Calculated properties

| compound | symmetry | case | method | remark | result | experiment |
|---|---|---|---|---|---|---|
| monoclinic F6KLuRb2 | - | - | r2SCAN+rVV10 | - | V/N 18.9 Å3/atom | - |
| Ca4P6Rh6Tl | Im-3m | - | DFT-r2SCAN | - | magnetic moment 0.00 μB per atom | - |
| mercuric tungstate | I4_1/a | - | r2SCAN+rVV10 | - | V/N 12.8 Å3/atom | HgWO4 (C2/c): volume 13.47 Å³/atom (295 K, diffraction) |
| Na4Te4Zr | Pnma | - | r2SCAN+rVV10 | - | crystal density 3.93 g/cm3; energy above the convex hull of competing phases 71 meV per atom; cohesive energy per atom 3.33 eV/atom | - |
| CoHLaSi | P4/nmm | - | DFT-r2SCAN | - | formation enthalpy -0.70 eV/atom | - |
| BaIn2Te4 | Cccm | temperature: 300 | Boltzmann equation in PET-MAD, on a structure that the potential relaxed and DFT didn't | - | wave-like tunneling fraction of κ_L at 300 K from the Boltzmann transport equation with a machine learning potential 6 %; four-phonon scattering rate normalized to the total rate for heat-carrying phonons at 300 K (BTE with MLP force constants) 9 %; phonon mean-free-path at a normalised accumulated thermal conductivity of 0.5 at 300 K (Peierls–Boltzmann equation, ML interatomic potential) 23.1 nm | - |
| Ba2Br3CdI3 | P31m | gap: HSE06, wavelength: 589, thickness: 500 | r2SCAN+rVV10 with independent particles and HSE06's gap, at long wavelengths | - | long-wavelength refractive index (IPA) 2.09; static birefringence Δn (IPA) 0.079 | - |
| TlIrI6 | R-3 | - | rev-vdW-DF2 | - | crystal density 6.67 g/cm3; D(E_F) 1.324 per eV per atom | - |
| CaP2Pd2 | I4/mmm | - | DFT-r2SCAN | - | solar absorptance α_s (flat surface) 51 %; plasmonic quality factor −ε_1/ε_2 at 633 nm 0.00; reflectivity R(λ = 633 nm) 41 %; T_vis (10 nm film) 36 % | - |
| Ge3SeTe2 | P3m1 | - | r2SCAN+D4 | - | V/N 26.3 Å3/atom | - |
| LuGaAl2 | P4/mmm | - | DFT-PBEsol | - | ρ_ph(300 K) along the most conductive axis 8.72 μΩ-cm; maximum-to-minimum directional resistivity ratio 1.12; resistivity due to phonon scattering at 77 K, calculated with Ziman's formula 1.30 μΩ-cm; temperature coefficient of resistivity (TCR) due to electron-phonon scattering at 300 K 0.37 % per K; Drude transport lifetime τ_tr at T = 300 K 12.8 fs; PBEsol plasma energy 6.39 eV | - |
| jeppeite (potassium hexatitanate) | C2/m | - | r2SCAN+rVV10 | - | V/N 12.6 Å3/atom | volume 12.73 Å³/atom (diffraction) |
| LiMoO4Tl | R3 | - | DFT-r2SCAN | - | crystal density 4.84 g/cm3; energy above the convex hull of competing phases 3 meV per atom; cohesive energy per atom 4.95 eV/atom | - |
| strontium thiocyanate | C2/c | - | DD-r2SCANH with spin-orbit coupling | - | difference between the lowest direct and fundamental band gaps (E_dir − E_g) in DD-r2SCANH 0.09 eV | - |
| ClCrSe | Pmmn | - | DFT-r2SCAN | - | lightest principal electron mass 0.23 mₑ; maximum directional electron effective mass 14.05 mₑ; electron density-of-states effective mass 2.08 mₑ; vertical energy gap from the conduction band edge to the next band up 0.19 eV; smallest vertical gap to the next band up among states near the conduction band edge 0.00 eV; hole effective mass in the lightest direction 0.27 mₑ | - |
| Br2ClIPb2 | Pmc2_1 | - | r2SCAN+rVV10 | - | crystal density 6.76 g/cm3; energy above the convex hull of competing phases 12 meV per atom; cohesive energy per atom 3.06 eV/atom | - |
| F2H2K2Mg | I4/mmm | - | the Bethe-Salpeter equation (on r2SCAN's bands) | - | Bethe-Salpeter binding energy E_b of the first singlet exciton 1.628 eV; first bright exciton energy above S_1 0.000 meV; first bright exciton's total oscillator strength 8.76 per nm³; f_osc (first bright exciton, optimal polarization) 13.1 per nm³; singlet–triplet exchange splitting of the lowest exciton 760.3 meV | - |
| Br4Tl2Zn | Pnma | - | r2SCAN, of the electrons alone, at long wavelengths | - | birefringence 0.126; optical refractive index 2.029 | - |
| LiNa7O4 | P4_2/mmc | - | DFT-r2SCAN | - | magnetic moment 0.00 μB per atom | - |
| Zn2TaN3 | Cmc21 | start: r²SCAN | G0W0@r2SCAN | - | smallest direct quasiparticle gap from G0W0 on top of r2SCAN 3.73 eV; minimum direct gap minus fundamental gap from G0W0 on top of r2SCAN 0.08 eV | - |
| NaSbSe2 | C2/c | - | r2SCAN+rVV10 with independent particles and HSE06's gap | - | ε_∞ (IPA) 10.29; polarization anisotropy of the absorption onset 0.78 eV; photovoltaic efficiency limit for an absorber thickness of 500 nm 22.3 %; α(589 nm) 12.67 per μm | - |
| CaAg2Te2 | P-3m1 | - | r2SCAN+rVV10 | - | crystal density 6.28 g/cm3; energy above the convex hull of competing phases 23 meV per atom; cohesive energy per atom 3.51 eV/atom | - |
| CsF6GaKLi | F-43m | - | DFT-r2SCAN | without LO-TO splitting | highest optical phonon frequency at Γ 493 cm^-1 | - |
| Cu3HfLiTe4 | P-43m | - | DFT-HSE06 | - | calculated E_gap 2.27 eV | - |
| GeO3Si | R-3 | - | rev-vdW-DF2 | - | crystal density 3.97 g/cm3; energy above the convex hull of competing phases 67 meV per atom | - |
| 3R-WSe2 | R3m | - | DFT-HSE06 | - | calculated minimum direct energy gap 2.01 eV | WSe2 (2H, P63/mmc): smallest direct gap 1.71 eV (77 K, A exciton transition energy, exciton binding not added) |
| Na2O5PbSr2 | C2 | - | DFT-r2SCAN | - | crystal density 5.60 g/cm3; cohesive energy per atom 4.34 eV/atom | - |
| BrSbTe3Zn5 | P1 | - | DFT-r2SCAN | - | V/N 28.6 Å3/atom | - |
| HoOCl | P4/nmm | - | r2SCAN, of the electrons alone, at long wavelengths | - | birefringence 0.062; optical refractive index 2.009 | - |
| AuBiK2 | Cmcm | - | r2SCAN+rVV10 | - | electron density-of-states effective mass 0.47 mₑ; lightest principal electron mass 0.18 mₑ; maximum directional electron effective mass 0.89 mₑ; vertical energy gap from the conduction band edge to the next band up 0.22 eV; hole density-of-states effective mass 1.45 mₑ; hole effective mass in the lightest direction 1.15 mₑ | - |
| As2CNb3 | P6_3/mmc | - | r2SCAN+rVV10 | - | crystal density 7.96 g/cm3; energy above the convex hull of competing phases -16 meV per atom; cohesive energy per atom 6.50 eV/atom; D(E_F) 0.24 per eV per atom | - |
| In2MgP4Sn | Pmn2_1 | - | r2SCAN+rVV10 | - | V/N 25.1 Å3/atom | - |